We ran r²SCAN on PbSi3Ge4 in R3m and found that its volume per atom is 23.6 Å³/atom.
We ran r²SCAN on Al2In2N2PAs in P1, triclinic and found that its volume per atom is 17.5 Å³/atom.
We ran GGA-PBEsol on CaAcGaO4 in I4mm, tetragonal (in the unit cell of SrAcGaO4) (remark: without LO-TO splitting) and found that its maximum zone-center phonon frequency (no LO-TO splitting) is 598 cm⁻¹.
When BaRh2Sn in R-3m, rhombohedral ([0001] axis strained uniaxially by +1.5%) is calculated with PET-OMAD-S (machine-learned potential) (remark: without LO-TO splitting), the maximum zone-center phonon frequency (no LO-TO splitting) is 219 cm⁻¹.
When AuZn in P-6m2 is calculated with r²SCAN, the calculated energy gap is 0.00 eV. In the lab, AuZn (CsCl type, Pm-3m) shows a band gap of 0 eV (a metal, no gap).
We ran GGA-PBEsol on MgCuZn2Se4 in I-42m (remark: doubtful: the average over energy may be far from the value at the Fermi level itself, and can even change the other way) and found that its density of states N(E) averaged over approximately E_F ± 0.2 eV is 0.618 states/eV per atom.
We ran r2SCAN+rVV10 on Cd6SeTe5 in Pmm2, orthorhombic and found that its volume per atom is 33.5 Å³/atom.
When AlGa3Se6 in P1 is calculated with B3LYP (remark: without LO-TO splitting), the maximum zone-center phonon frequency (no LO-TO splitting) is 390 cm⁻¹.
When CaMgO2 in Pmmn is calculated with AM05, the calculated lowest direct bandgap is 4.154 eV.
When CaIrSn in P4/nmm, tetragonal is calculated with GGA-PBEsol, the volume per atom is 22.5 Å³/atom.
When ZnB2O4 in C2/c is calculated with PBEsol+U, the bulk modulus B is 162 GPa.
When GaAs is calculated with GGA-PBEsol, the volume per atom is 22.7 Å³/atom. In the lab, GaAs (F-43m) shows a volume of 22.59 Å³/atom (diffraction).
When Cd7S4Te3 in Imm2, orthorhombic is calculated with PET-MAD-S 1.6 (machine-learned potential), the formation energy is -0.69 eV atom⁻¹.
We ran LAK on LiIn2AsS2 in I-4m2 and found that its hole conductivity effective mass (directional harmonic mean) is 0.398 mₑ.
When RbNiH in Cmcm, orthorhombic is calculated with r2SCAN+rVV10, the calculated energy gap is 0.00 eV.
We ran HLE17 on Pb3Sn2S4Se in R3m, rhombohedral (remark: doubtful) and found that its hole conductivity effective mass (directional harmonic mean) is 0.177 mₑ.